Simulation summary

When B2 CuZn is calculated with DFT-PBEsol, the D(E) averaged from about 0.2 eV below to about 0.2 eV above EF is 0.245 states/eV per atom, the Fermi-surface average of vF is 13.48 10⁵ m/s, the directionally averaged bare plasma frequency is 9.748 eV and the orientationally averaged ρλ figure of merit is 7.033 10⁻¹⁶ Ω m².
We ran WC on Ta (Im-3m) (at 4 GPa) and found that its D(E) averaged from about 0.2 eV below to about 0.2 eV above EF is 1.286 states/eV per atom and its Fermi-surface average of vF is 6.255 10⁵ m/s.
We ran DFT-PBEsol on hcp Mg (P63/mmc) and found that its D(E) averaged from about 0.2 eV below to about 0.2 eV above EF is 0.411 states/eV per atom, its Fermi-surface average of vF is 9.907 10⁵ m/s, its Voigt–Reuss–Hill shear modulus is 20.16 GPa, its polycrystalline Young's modulus (Hill) is 51.43 GPa, its elastic stiffness c11 is 63.90 GPa and its elastic stiffness c12 is 27.14 GPa. Measurements on Mg (P63/mmc) find a shear modulus of 16.5 GPa (cast), a Young's modulus of 45 GPa (soft), a C11 of 59.7 GPa (experimental value quoted from the AIP Handbook) and a C12 of 25.94 GPa (hcp).
When TiTaIr2 (P4/mmm) is calculated with DFT-PBEsol, the D(E) averaged from about 0.2 eV below to about 0.2 eV above EF is 0.657 states/eV per atom, the Fermi-surface average of vF is 4.187 10⁵ m/s, the Voigt–Reuss–Hill shear modulus is 108.8 GPa, the polycrystalline Young's modulus (Hill) is 288.4 GPa, the elastic stiffness c11 is 463.1 GPa and the elastic stiffness c12 is 140.0 GPa.
We ran DFT (r2SCAN) on AuGa2 (Fm-3m) and found that its D(E) averaged from about 0.2 eV below to about 0.2 eV above EF is 0.292 states/eV per atom, its Fermi-surface average of vF is 11.58 10⁵ m/s, its directionally averaged bare plasma frequency is 7.727 eV and its orientationally averaged ρλ figure of merit is 10.51 10⁻¹⁶ Ω m².
We ran WC on TiSb2 (I4/mcm) (+0.5% biaxial strain in the (001) plane) (remark: doubtful) and found that its D(E) averaged from about 0.2 eV below to about 0.2 eV above EF is 0.276 states/eV per atom.
When L10 AuCu (P4/mmm) is calculated with DFT (LDA), the D(E) averaged from about 0.2 eV below to about 0.2 eV above EF is 0.302 states/eV per atom, the Fermi-surface average of vF is 10.89 10⁵ m/s, the directionally averaged bare plasma frequency is 8.279 eV, the ωp (basal plane) is 8.226 eV, the Drude plasma energy ħω_p along the c axis is 8.384 eV and the orientationally averaged ρλ figure of merit is 8.240 10⁻¹⁶ Ω m².
When AlWMoNi (F-43m) is calculated with DFT (LDA), the D(E) averaged from about 0.2 eV below to about 0.2 eV above EF is 0.832 states/eV per atom, the Fermi-surface average of vF is 3.103 10⁵ m/s, the Voigt–Reuss–Hill shear modulus is 66.62 GPa, the polycrystalline Young's modulus (Hill) is 182.9 GPa, the elastic stiffness c11 is 291.3 GPa and the elastic stiffness c12 is 214.1 GPa.